DFT results

LaTiP2 (R-3m, #166) by HSE06 => DOS within ~0.2 eV of E_F 0.417 states/eV per atom, average electron speed at the Fermi level 5.834 10⁵ m/s
Ta5VRhSb (Pmm2, #25) by r2SCAN => longitudinal wave speed c_L in a polycrystal 4.723 km/s, speed of sound (shear waves, polycrystal) 2.451 km/s, Θ_D (elastic) 316.1 K
WRu2Zn (P4/mmm, #123) by PBEsol => enthalpy of formation -0.08 eV per atom
ordered Tl2Cd0.5Hg0.5SiS4 (P-42m, #111) by r2SCAN => enthalpy of formation -0.63 eV per atom
ZrCrAl6 (P4/mmm) by PBEsol => enthalpy of formation -0.30 eV per atom
HfPtSe4 (P1, #1) by rev-vdW-DF2 => enthalpy of formation -0.80 eV per atom
CsY2TlTe4 (P-6m2, #187), +2.4% biaxial strain in the (0001) plane by AM05 => orientationally averaged effective hole mass (harmonic average) 0.597 mₑ
CS14 (R-3m, #166), at 2 GPa by HSE06+D3 => volumetric strain -16.57 %
ordered NbReS0.5Te3.5 (P3m1, #156) by r2SCAN+rVV10 => volume per atom 25.6 Å³ per atom
C9H9ClN2O2 (P-1, #2), +2.4% biaxial strain in the (001) plane by HSE06+D3(BJ) => m_e* 2.77 mₑ
orthopyroxene MgGeO3, -2.25% biaxial strain in the (001) plane, other dimensions held by r2SCAN+D3(BJ)-ATM => calculated bandgap 4.09 eV; vs lab value: unstrained MgGeO3 (Pbca): optical gap = 5.68 eV (polycrystal, 295 K, diffuse reflectance)
Zn2SiO4 phase II, -3% uniaxial strain along [001], other dimensions held by PBEsol (remark: without LO-TO splitting) => top zone-centre optical mode 940 cm-1
SrCa2Cr3Ni3P6 (F222, #22) by r2SCAN => DOS within ~0.4 eV of E_F 0.599 states/eV per atom
MoIr3Pt4 (I4/mmm, #139), on the lattice of MoCo3Pt4 by r2SCAN => mean distance to the closest neighbouring atom 2.677 Å, mean distance between the iridium site and the 12 closest atoms 2.703 Å
Cu2NiSn (R3m), at 2.5 GPa by EV93 => DOS within ~0.2 eV of E_F 0.407 states/eV per atom
Ta3Ti3WIr5 (Cmm2), at 10 GPa by r2SCAN+rVV10+SOC => DOS within ~0.4 eV of E_F 0.584 states/eV per atom